Formula & Symmetry & System & Theory & Result & experiment \\
\hline
TaAgS$_{3}$ & Cmcm, #63 & - & DFT (PBEsol) & unit cell dimension a 3.334 Å; cell length b 13.94 Å; unit-cell parameter c 7.703 Å & a = 3.376, b = 14.061, c = 7.749 Å (diffraction, on the paper's own axes) \\
ordered Ge$_{0.5}$Si$_{0.5}$O$_{2}$ & C2, #5 & - & DFT (PBEsol) & unit cell dimension a 12.45 Å; cell length b 4.959 Å; unit-cell parameter c 8.864 Å; crystallographic density D$_{x}$ 2.775 g/cm³; mean NN distance 1.680 Å; conventional unit cell angle β 133.9 ° & - \\
ScInN2 & P2/m & Se substituting for N (site 4 of 4), 8.33% Se & DFT (r2SCAN) & unit cell dimension a 5.730 Å; cell length b 3.310 Å; unit-cell parameter c 8.131 Å; average bond length at the dopant site (6 nearest neighbors) 2.546 Å; volume change per atom 6.308 % & - \\
Pb3O4 & P42/mbc & - & DFT (PBEsol) & unit cell dimension a 8.825 Å; unit-cell parameter c 6.674 Å & a = 8.82, c = 6.59 Å (minium) \\
NbSiC2 & Pm & Ta substituting for Nb (site 1 of 5), 10% Ta & DFT (r2SCAN) & unit cell dimension a 5.929 Å; cell length b 3.210 Å; unit-cell parameter c 12.62 Å; average bond length at the dopant site (5 nearest neighbors) 2.150 Å; volume change per atom -0.062 % & - \\
GaCu$_{2}$Sr & R$\bar{3}$m, #166 & - & DFT (PBEsol) & unit cell dimension a 4.239 Å; unit-cell parameter c 15.80 Å; crystallographic density D$_{x}$ 5.764 g/cm³; mean NN distance 2.602 Å; min. internuclear distance 2.473 Å & a = 4.271, c = 15.925 Å (diffraction) \\
LuSi2 & P6/mmm & - & DFT (PBE) & unit cell dimension a 4.085 Å; unit-cell parameter c 3.782 Å & a = 3.745, c = 4.05 Å (AlB2 type) \\
Cu2InGaO4 & P-3m1 & - & DFT (PBE) & unit cell dimension a 3.190 Å; unit-cell parameter c 11.68 Å; crystallographic density D$_{x}$ 6.064 g/cm³; mean NN distance 1.927 Å; min. internuclear distance 1.861 Å & - \\
Ge$_{2}$Si$_{5}$C & I$\bar{4}$, #82 & - & DFT (r2SCAN) & unit cell dimension a 5.229 Å; unit-cell parameter c 10.30 Å & - \\
Sn$_{2}$GeSiO$_{8}$ & Cmmm, #65 & - & DFT (PBE) & unit cell dimension a 6.427 Å; cell length b 6.566 Å; unit-cell parameter c 6.070 Å & - \\
ordered Ge$_{0.25}$Si$_{0.75}$O$_{2}$ & C2/m, #12 & substitutional nitrogen impurity at the oxygen site (N$_{O}$) (site 1 of 3), x_N = 4.17% & DFT (PBEsol) & unit cell dimension a 8.509 Å; cell length b 5.479 Å; unit-cell parameter c 4.266 Å; average bond length at the dopant site (3 nearest neighbors) 1.827 Å; volume change per atom 0.598 % & - \\
zinc-blende boron monophosphide & F$\bar{4}$3m, #216 & - & DFT (PBEsol) & unit cell dimension a 4.521 Å; crystallographic density D$_{x}$ 3.004 g/cm³; mean NN distance 1.958 Å; mean bond length at the B site for 4-fold coordination 1.958 Å & a = 4.538 Å (zincblende, 298 K), density 2.97 g/cm³ (cubic, theoretical density) \\
TiVO4 & P-421m & - & DFT (PBEsol) & unit cell dimension a 4.558 Å; unit-cell parameter c 5.764 Å; crystallographic density D$_{x}$ 4.515 g/cm³; mean NN distance 1.894 Å; min. internuclear distance 1.869 Å & - \\
zinc-blende indium monoantimonide & F$\bar{4}$3m, #216 & - & DFT (PBEsol) & unit cell dimension a 6.523 Å; crystallographic density D$_{x}$ 5.661 g/cm³; mean NN distance 2.825 Å; mean bond length at the Sb site for 4-fold coordination 2.825 Å & a = 6.478 Å (300 K), density 5.789 g/cm³ (cubic, single crystal, 298 K) \\
HfSiC2 & P3m1 & Sb substituting for Si (site 2 of 2), 1 in 8 & DFT (PBEsol) & unit cell dimension a 3.327 Å; unit-cell parameter c 11.09 Å; average bond length at the dopant site (4 nearest neighbors) 2.149 Å; volume change per atom 2.634 % & - \\
Ge4STeSe2 & Pm, #6 & point defect Bi_Ge (site 2 of 4), 1 in 16 & rVV10 & unit cell dimension a 4.631 Å; cell length b 3.964 Å; unit-cell parameter c 11.32 Å; d$_{avg}$ (doped site to nearest atom) 2.777 Å; volume change per atom 1.207 % & - \\